RPBE run on Rb(H2SeO3)(HSeO3) (P212121) finished: unit cell dimension a = 6.363 Å, b-axis lattice constant = 6.928 Å, unit cell dimension c = 19.246 Å [lab value: a = 5.919, b = 6.252, c = 17.951 Å (diffraction, on the paper's own axes)]